compound & symmetry & case & functional & remark & result & experimental value \\
\hline
Na$_2$GeMoN$_4$ & I$\bar{4}$ & +0.8% [001] uniaxial strain & HSE06 & - & calculated smallest direct gap 3.063 eV & - \\
K$_3$F$_2$Br & Immm & - & PBEsol & without LO-TO splitting & highest zone-center phonon frequency 224 cm⁻¹ & - \\
RbCaAs & P4/nmm & - & PBEsol & - & formation energy -0.85 eV per atom & - \\
Rb$_2$NaKH$_4$ & Cmmm & - & PBEsol & - & shear modulus (Hill average) 9.19 GPa; Young's modulus (Hill average) 22.63 GPa; Poisson's ratio (Hill average) 0.231; longitudinal speed of sound in a polycrystal 3.454 km/s; transverse speed of sound in a polycrystal 2.043 km/s & - \\
AlPS2TeSe & P1 & - & B3LYP & - & calculated smallest direct gap 2.745 eV & - \\
3R-niobium disulphide & - & sheared by +1.5% between the [11$\bar{2}$0] and [0001] axes & rVV10 & - & calculated band gap 0.00 eV & unstrained NbS2 (P63/mmc): band gap = 0 eV (a metal, no gap) \\
Cd$_4$STe$_3$ & I$\bar{4}$2m & - & PBEsol+D3 & - & hole mass (harmonic mean over directions) 0.216 m_e & - \\
TlNbOBr$_4$ & C2 & pressurized to 1 GPa & r2SCAN+rVV10 & - & volume 25.9 Å³ per atom & - \\
AgBiO$_2$ & C2/m & - & HSE06 & - & density 7.585 g/cm³; mean distance to the nearest neighbour 2.074 Å; lattice constant a 12.57 Å; lattice constant b 3.533 Å; lattice constant c 6.936 Å; β of the conventional cell 97.60 ° & - \\
Cu$_2$SnBr$_6$ & R$\bar{3}$ & pressurized to 4 GPa & HSE06+D3 & - & lattice constant a 6.506 Å; lattice constant c 17.60 Å; density 5.598 g/cm³; mean distance to the nearest neighbour 2.389 Å & - \\
Mo$_2$OF$_8$ & C2/m & - & r2SCAN+rVV10 & - & net magnetic moment 0.18 μB per atom & - \\
Ba$_3$Ti$_2$S$_7$ & I4/mmm & - & r2SCAN & without LO-TO splitting & highest zone-center phonon frequency 329 cm⁻¹ & - \\
Pt3S2Se2Te2 & P3m1 & - & HSE06+D3(BJ) & doubtful: it relaxed to a cell whose proportions differ from the given one's by over 8% & calculated band gap 0.00 eV & - \\
Pd$_7$PtB$_4$ & Cm & - & LDA & doubtful: it includes the strain energy of another functional's geometry & energy of mixing from Pd2B and Pt2B in the Pnnm structure -10.60 meV/atom & - \\
Hg$_2$Zn$_3$S$_2$Te$_3$ & R3m & +0.5% (10$\bar{1}$0) biaxial strain & r2SCAN & - & lattice constant a 4.248 Å; lattice constant c 52.62 Å; density 6.294 g/cm³; mean distance to the nearest neighbour 2.508 Å; shortest distance from Te to its first shell of neighbours 2.628 Å; longest distance from Te to its first shell of neighbours 2.813 Å & - \\
copper indium diselenide (CuInSe$_2$) & P$\bar{4}$m2 & - & HSE06 & - & calculated band gap 0.68 eV & CuInSe2 (chalcopyrite, I-42d): band gap = 1.04 eV \\
Al$_2$ZnSnN$_4$ & Pm & - & HSE06 & - & calculated band gap 2.10 eV & - \\
Cd$_6$S$_3$Se$_2$Te & C2/m & - & r2SCAN & - & formation energy -0.63 eV per atom & - \\
Hf$_2$Ti$_2$O & P$\bar{3}$m1 & - & MACE-MPA-0 (machine-learned potential) & - & volume 16.3 Å³ per atom & - \\
ScRh$_2$Si$_2$ & Fmmm & - & LAK & - & density of states within about 0.4 eV of the Fermi level 0.386 states/eV per atom & - \\
BiInSb2S6 & Cm & at 8 GPa & r2SCAN+D3(BJ) & - & longest distance from S to its first shell of neighbours 2.972 Å; change in volume -13.41 % & - \\
H$_6$O$_2$ICl & R3m & -2% (0001) biaxial strain & optB88-vdW & doubtful: it relaxed to a cell whose proportions differ from the given one's by over 8% & energy relative to the unstrained cell 0.921 meV/atom; mean in-plane stress, positive in tension -0.551 GPa & - \\
NbZr$_2$C & Cmcm & - & LDA & - & density of states within about 0.2 eV of the Fermi level 0.877 states/eV per atom & - \\
Al4NAs3 & Amm2 & +3% biaxial strain in the (010) plane, other dimensions held & r2SCAN & - & mean distance to the nearest neighbour 2.220 Å; shortest distance from As to its first shell of neighbours 2.378 Å; longest distance from As to its first shell of neighbours 2.527 Å & - \\